Calculated properties

Within the study of doping limits (r2SCAN+rVV10, against HSE06's band edges), Sc4C3 [I-43d] is found to have a depth of the n-type pinning level below the bottom of the conduction band of -0.33 eV and a p-type pinning level E_pin − E_VBM of -0.50 eV.
Within DFT-r2SCAN, LaAg2Al3 [P6/mmm] is found to have a V/N of 19.9 Å³ per atom.
Within DD-r2SCANH with spin-orbit coupling, La4Ti3O12 [R-3] is found to have a computed band gap of 5.00 eV. In experiments on La4Ti3O12 (R-3), the band gap is 3.95 eV (powder, diffuse reflectance onset).
SrMo5O8 [P21/c] was studied in DFT-HSE06, where its formation energy from the elements equals -1.99 eV per atom.
Within the study of adsorption in HSE06+D4 (starting from r2SCAN's structures), the (100) surface of TaV5C4 [C2/m] is found to have an E_ads(O) from HSE06+D4 of -2.63 eV.
YUPt6 [P4/mmm] was studied in DFT-r2SCAN (remark: the magnetic order is undecided), where its largest local moment equals 1.59 Bohr magnetons, its saturation magnetization equals 0.13 T and its abs((N_↑ − N_↓)/(N_↑ + N_↓)) at EF equals 63 %.
Ho8Cr7O28(PO4) [I222] was studied in r2SCAN+U, where its ρ equals 6.02 g/cm³ and its energy above the lowest-energy combination of other phases equals 2 meV per atom.
Within DFT-r2SCAN, La2Al2Sn [Cmcm] is found to have a bulk modulus of 62 GPa.
Within DFT-r2SCAN, Sc4AlN3 (10-10) [P63/mmc] is found to have an E_vac − EF of 2.99 eV.
A neutral Ga vacancy in ScPdGa [Pnma] (Ga-rich) was studied in DFT-PBEsol, where its defect formation enthalpy ΔHf equals 2.07 eV.
Within r2SCAN+rVV10, BiGe3Te6 (01-1) [P-1] is found to have a surface energy of 0.29 J/m².
ScMo2O6 [P-1] was studied in r2SCAN+U+rVV10, where its V/N equals 11.6 Å³ per atom.
InGeTe3 [P-31m] (scheme: MBD-FI, parts: layers) was studied in HSE06 without dispersion (on r2SCAN+rVV10's structures), where its HSE06 exfoliation energy without dispersion correction equals 0.1 meV/Å².
Within r2SCAN+rVV10, Bi24WSb7Te48 [Cm] is found to have a ρ of 7.12 g/cm³, an energy above the lowest-energy combination of other phases of 74 meV per atom and a cohesion energy of 2.78 eV per atom.
Sc3ZnN (100) [Pm-3m] was studied in DFT-r2SCAN, where its adsorption energy of the undissociated H2 molecule with the r²SCAN meta-GGA equals -0.31 eV.
LiCuMnO4 [Imma] was studied in DFT-r2SCAN, where its net magnetic moment μ equals 0.14 Bohr magnetons per atom.
KTlCO3 [C2/c] was studied in G0W0 from r2SCAN, where its quasi-particle gap from single-shot GW equals 5.70 eV.
W2Mo3Si3 [Ibam] was studied in RPBE, where its RPBE-calculated oxygen adsorption energy ΔE_O* equals -1.06 eV, its RPBE-calculated carbon adsorption energy ΔE_C* equals 1.31 eV and its carbon adsorption energy minus oxygen adsorption energy calculated with the RPBE functional equals 2.367 eV.
Within r2SCANh, HfV2O6 [Pbcn] (remark: the magnetic order is undecided) is found to have a net magnetic moment μ of 0.22 Bohr magnetons per atom.
TbB3O6 [Pbcn] was studied in DFT-r2SCAN, where its ρ equals 4.88 g/cm³ and its energy above the lowest-energy combination of other phases equals 26 meV per atom.
Within DFT-r2SCAN, a neutral zinc vacancy (V_Zn) in MgZnSnO4 [Imma] (Zn-rich chemical potentials) is found to have a defect formation enthalpy ΔHf of 7.27 eV.
Within r2SCAN+rVV10, alpha-Be3N2 is found to have a ρ of 2.75 g/cm³, an energy above the lowest-energy combination of other phases of -1242 meV per atom and a cohesion energy of 5.51 eV per atom. When it is measured, the density is 2.71 g/cm³ (α, cubic, theoretical).
Within DFT-r2SCAN, the (210) surface of CaTi2SnO6 [Pmn21] is found to have a surface energy of 0.79 J/m².
HfMnB3 (131) [Cmcm] (non-spin-polarized) was studied in DFT-r2SCAN, where its surface energy equals 2.61 J/m².
Within G0W0 from r2SCAN, ordered In0.5Ga1.5O3 [P-1] (start: r²SCAN) is found to have a minimum direct G0W0 band gap (r2SCAN starting point) of 4.41 eV and an energy difference between the lowest direct and fundamental quasiparticle gaps (G₀W₀, r²SCAN starting point) of 0.03 eV. Measurements on In0.5Ga1.5O3 (alloy, monoclinic beta-Ga2O3 type (dominant), C2/m) find a band gap of 4.55 eV (film).
Sc4CoRu3 [I4/mmm] was studied in DFT-r2SCAN, where its net magnetic moment μ equals 0.00 Bohr magnetons per atom.
LaPt3Zn2 [P6/mmm] was studied in DFT-r2SCAN, where its modulus of rigidity equals 72 GPa and its Young's modulus equals 188 GPa.
Ba2MnO4 [I4/mmm] was studied in r2SCAN+U, where its largest local moment equals 2.62 Bohr magnetons, its saturation magnetization equals 0.00 T and its lowest energy among non-FM spin configurations, referenced to FM equals -27 meV per magnetic atom.
ordered AgIn0.0625Ga0.9375Se1.5S0.5 [P1] was studied in DFT-HSE06, where its V/N equals 24.4 Å³ per atom.
4H-SnS2 [P63mc] was studied in vdW-DF-cx, where its formation energy from the elements equals -0.45 eV per atom. When SnS2 (P-3m1) is measured, the formation enthalpy is -154 kJ/mol (298 K).
Within DFT-r2SCAN, LiCa2FeN2 [P42/mnm] is found to have a computed band gap of 1.06 eV.
Within DFT-r2SCAN, Bi8CoV7O32 [P1] is found to have a net magnetic moment μ of 0.00 Bohr magnetons per atom.